DFT results

Ca2NSbZn (P4/mmm) by HSE06 => calculated electronic band gap 0.00 eV
SSc2Se3Tl2 (P3m1) by vdW-DF (remark: doubtful: it includes the strain energy of another functional's geometry) => E_f -1.42 eV atom⁻¹
Be2STe (I-42d) by PBEsol+D3 => effective mass of electrons 0.29 m_0
chalcopyrite CuInS2 (I-42d), +2% biaxial strain in the (001) plane by HSE06 => calculated electronic band gap 1.21 eV; vs experimental value: unstrained CuInS2 (I-42d): band gap = 1.53 eV (bulk)
CaFe2I6 (C2/m), on the lattice of PbFe2I6 by r2SCAN+rVV10 => frequency of the lowest Γ-point optical mode (negative values denote imaginary frequencies) 37.64 cm-1
Cu2Ti (P6/mmm) by MACE-MPA-0 (machine-learned potential) (remark: without LO-TO splitting) => highest-frequency Γ mode without LO–TO splitting 231 cm-1
CaZnOS (P63mc), +1.5% uniaxial strain along [11-20], other dimensions held by SCAN0 => calculated electronic band gap 4.96 eV; vs experimental value: CaZnOS (P63mc): optical gap = 4.5 eV (the peak of the host exciton's band, not its onset, at 10 K, by luminescence excitation spectroscopy, on a powder)
CdZn4O5 (R3m) by r²SCAN (remark: doubtful) => mean electronic dielectric constant ε∞ 5.248, n_avg (long-wavelength limit, mean over directions) 2.291
scheelite-type gadolinium orthovanadate by SevenNet-0 (machine-learned potential) => volume 12.6 A^3/atom; vs experimental value: GdVO4 (I41/amd): volume = 13.63 Å³/atom (diffraction)
Cs2Li2MgS4Zn (C222) by r2SCAN+D4 (remark: doubtful: it includes the strain energy of another functional's geometry) => E_f -1.50 eV atom⁻¹
Ba2GeMn4Pb3 (Amm2) by PBEsol (remark: not the ground state; doubtful: the cell and its end members may not have kept one structure) => ΔH_mix relative to BaMn2Ge2 (I4/mmm) and BaMn2Pb2 (I4/mmm) 14.68 meV/atom
Al3Ge3Ni4Pt2 (I4/mmm) by r2SCAN+rVV10 => D(E) averaged from about 0.4 eV below to about 0.4 eV above EF 0.364 states/eV per atom
Rb2HfBrI5 (I4mm) by PBEsol => calculated electronic band gap 1.94 eV
CoNiO2 (R-3m) by MACE-MPA-0 (machine-learned potential) (remark: without LO-TO splitting) => highest-frequency Γ mode without LO–TO splitting 590 cm-1
PbHgSSe (P3m1) by TM => mh* (harmonic average over directions) 0.632 m_0
CuAu-type IrNb, -0.8% isotropic strain within the (110) plane by vdW-DF-cx => calculated electronic band gap 0.00 eV; vs experimental value: unstrained IrNb (phase not stated): band gap = 0 eV (a metal, no gap)
AlB2-type scandium diboride (P6/mmm) by PBEsol => E_f -0.89 eV atom⁻¹; vs experimental value: formation enthalpy = -63.3 kcal/mol (298 K)
InLu2O6Sn3 (C2/m), -3% isotropic strain within the (010) plane by PBEsol => D(E) averaged from about 0.4 eV below to about 0.4 eV above EF 0.132 states/eV per atom, mean in-plane stress (negative in compression) -7.017 GPa
FeGeK2Te4 (I-42m), uniaxially strained by +1% along [001] by HSE06 => volume 33.6 A^3/atom
AgAl6Ti (P4/mmm) by PET-OMAD-S (machine-learned potential) (remark: doubtful: the cell is unstable against strain in DFT) => Hill-averaged shear modulus GH 23.13 GPa, aggregate Young's modulus Y (VRH) 64.09 GPa, elastic stiffness c11 168.5 GPa, elastic stiffness c12 67.16 GPa, elastic stiffness c13 51.78 GPa, elastic stiffness c33 160.1 GPa
Mo5V3 (P4/mmm), -0.5% isotropic strain within the (001) plane by HSE06 => D(E) averaged from about 0.2 eV below to about 0.2 eV above EF 0.453 states/eV per atom, strain energy 1.093 meV/atom, mean in-plane stress (negative in compression) -2.709 GPa
Al2InIr3 (P4/mmm) by SCAN+rVV10 => D(E) averaged from about 0.2 eV below to about 0.2 eV above EF 0.256 states/eV per atom
Au2GaPd (Fmmm) by PBEsol+SOC => D(E) averaged from about 0.4 eV below to about 0.4 eV above EF 0.329 states/eV per atom
zinc-blende AlAs (F-43m), +2% biaxial strain in the (111) plane by PBEsol => volume 23.6 A^3/atom; vs experimental value: unstrained AlAs (F-43m): volume = 22.67 Å³/atom (diffraction)